Calculated properties

According to HSE06@PBE, the (010) surface plane of Ta2O5 (No. 65) (6.5 Å thick film) has an electron affinity of 3.0 eV. In the lab, Ta2O5 (phase not stated) shows an electron affinity of 3.3 eV.

At the DFT-PBEsol level, a neutral Ga-on-Al antisite (next to 4 N) in GaAlNAs (P3m1) (32-atom cell) shows a density of states within about 0.4 eV of the Fermi level of 0.105 states/eV per atom.

At the DFT-HSE06 level, the (11-20) surface plane of HgCdSTe (No. 156) (4.4 Å thick film) shows an ionization potential of 6.1 eV.

At the DFT-PBE level, a (110)-oriented film of HfCoSi (ca. 8 Å thick, in the ordered crystal's own setting, outermost Co sites occupied by Fe) shows a work function of 3.8 eV.

At the GLLB-SC level, an ultrathin sheet of WMo2S6 (No. 8) (1L) shows a theoretical smallest direct gap of 2.316 eV.

At the r²SCAN+D3(BJ) level, MgSn2O3 (Cmme) shows a volume of 17 Å³ per atom.

At the DFT-PBE level, the neutral point defect Vac_Ga (6-fold site) in GaAlO3 (No. 8) (30 atoms/cell) shows a net spin moment of the cell of 2.999 μB and a largest spin moment on one atom of 0.418 μB.

According to PET-OMat-S (machine-learned potential), the (100) surface plane of WP (No. 109) (9.6 Å thick film) has a surface energy of 2.2 J/m².

At the DFT-PBEsol level, Li9Bi2Sb (Immm) shows a density of 4.650 g/cm³, a mean distance to the nearest neighbour of 2.834 Å, a lattice constant a of 4.665 Å, a lattice constant b of 6.589 Å, a lattice constant c of 13.99 Å and a mean distance from Sb to its 8 nearest neighbours of 2.824 Å.

At the r²SCAN+rVV10 level, the point defect Sn_Al (next to 6 Al and 6 Nb) in TiNbAlC (No. 187) (1-in-8 replacement) shows a density of states within about 0.4 eV of the Fermi level of 0.357 states/eV per atom.

According to PBEsol+D3, an ultrathin sheet of Mg2SnBr6 (No. 12) (1L) (remark: doubtful: it includes the strain energy of another functional's geometry) has an energy of formation of -1.4 eV per atom.

According to DFT-PBE, the neutral point defect Vac_As in In2AlP2As (No. 44) (30 atoms/cell) (remark: doubtful) has a net spin moment of the cell of 0.333 μB and a largest spin moment on one atom of 0.033 μB.

At the SevenNet-0+D3(BJ) (machine-learned potential) level, W3S4Se2 (No. 8) shows an energy of formation of -0.9 eV per atom.

According to DFT-PBEsol, LaYSc2O6 (No. 31) has a mean electron mass of 1.75 electron masses.

At the DFT (LDA) level, the (10-10) surface plane of ZrTiN2 (No. 166) (3.6 Å thick film) shows a work function of 3.3 eV.

At the DFT-PBEsol level, the (001) surface plane of AgP2 (No. 14) (10.7 Å thick film) shows an electron affinity of 5.1 eV.

At the MACE-MPA-0 (machine-learned potential) level, the neutral point defect Vac_Sn (site 1 of 2) in Cu2Cd3Sn3O8 (No. 5) (relative to the pure elements, supercell of 32 atoms) shows a defect formation energy of 1.2 eV.

At the DFT-PBEsol level, the neutral point defect Vac_C (site 2 of 4) in NbSi3C4 (No. 156) (32 atoms/cell) shows a density of states within about 0.4 eV of the Fermi level of 0.320 states/eV per atom.

According to DFT-PBE, the neutral point defect Vac_Si in SiGe (No. 36) (biaxially strained by +2.4% in the (10-10) plane, cell of 32 atoms) has a theoretical gap between filled and empty levels of 0.000 eV.

According to DFT-r2SCAN, the point defect Se_N (site 3 of 5) in Ga6N5P (No. 8) (1-in-10 replacement) has a substitution energy of 2.3 eV.

At the rev-vdW-DF2 level, an ultrathin sheet of alpha-SnS (2-layer-thick film) (remark: doubtful) shows a theoretical band gap of 1.1 eV. Experiment gives SnS (orthorhombic monolayer, Pnma) an optical gap of 1.4 eV (monolayer, UV-visible absorption).

At the DFT-r2SCAN level, the (010) surface plane of MoP2 (No. 36) (22.5 Å thick film) (remark: doubtful: it includes the strain energy of another functional's geometry) shows a surface energy of 1.4 J/m².

According to PET-OMAD-S+D3(BJ) (machine-learned potential), Cd5SSe2Te2 (No. 160) has a lowest optical phonon at the zone centre (negative if imaginary) of 17.78 cm⁻¹.

According to SCAN, TiGaO3 (R3c) has a density of states within about 0.4 eV of the Fermi level of 0.506 states/eV per atom, a spin polarisation near the Fermi level of 98.67 % and a largest spin moment on one atom of 0.878 μB.